Simulation summary

Compound	Space group	Case	Functional	Result	experimental value
Bi<sub>4</sub>Br<sub>9</sub>Ca<sub>12</sub>K<sub>3</sub>Se<sub>3</sub>	R32, no. 155	-	r2SCAN	density 4.04 g/cm³; energy above competing phases 64 meV/atom; cohesive energy 3.62 eV/atom	-
CuO<sub>3</sub>Ta	P2<sub>1</sub>/c, no. 14	(21-1) face	r²SCAN+U+rVV10	surface energy 1.04 J/m²	-
Ba<sub>2</sub>F<sub>2</sub>Se<sub>3</sub>Sn	Pnma, no. 62	-	G0W0 with spin-orbit coupling	calculated band gap 3.27 eV	Ba2F2Se3Sn (orthorhombic): band gap 2.49 eV
BaC<sub>3</sub>Sc<sub>2</sub>Zr<sub>2</sub>	P2<sub>1</sub>/m, no. 11	-	r2SCAN	formation energy -0.70 eV per atom	-
B<sub>6</sub>CaHf<sub>2</sub>	P6/mmm, no. 191	-	r2SCAN	formation energy -0.80 eV per atom	-
Si3O6S	P21	-	r2SCAN	formation energy -2.70 eV per atom	-
Cl<sub>4</sub>GdLi	I4<sub>1</sub>/a, no. 88	-	an estimate of Ce³⁺'s light (PBEsol ΔSCF and a learned potential's force constants, scaled to measurement)	estimated energy of Ce³⁺'s 5d-4f emission 3.54 eV	-
Co<sub>4</sub>Fe<sub>7</sub>Ga	P-1, no. 2	(122) face	r2SCAN	work function 4.83 eV	-